First-principles data

formula; space group; theory; average unscreened plasma frequency [eV]; expt.
LaSiH; Cmcm; r²SCAN+rVV10, from the Fermi surface; 2.63; -
D019 Fe3Sn; No. 194; r²SCAN, from the Fermi surface; 5.22; -
BaNiS2; No. 129; r²SCAN, from the Fermi surface; 1.47; -
Co3PdN; No. 221; r²SCAN, from the Fermi surface; 2.92; -
TaS2; No. 166; r²SCAN, from the Fermi surface; 4.75; TaS2 (P63/mmc): plasma energy = 2.98 eV (roughly, in the basal plane, from the integrated optical conductivity, on a single crystal)
YRh2Zn3; No. 191; r²SCAN+rVV10, from the Fermi surface; 4.90; -
TaPt3; No. 51; r²SCAN, from the Fermi surface; 2.91; -
Sr3Ge2N2; No. 11; r²SCAN, from the Fermi surface; 2.29; -
YTl3O; No. 129; r²SCAN+rVV10, from the Fermi surface; 4.63; -
Y2Pt; No. 62; r²SCAN, from the Fermi surface; 2.45; -
Chevrel-phase LaMo6Se8; -; r²SCAN+rVV10, from the Fermi surface; 1.12; -
MgRhH; No. 139; r²SCAN+rVV10, from the Fermi surface; 3.85; -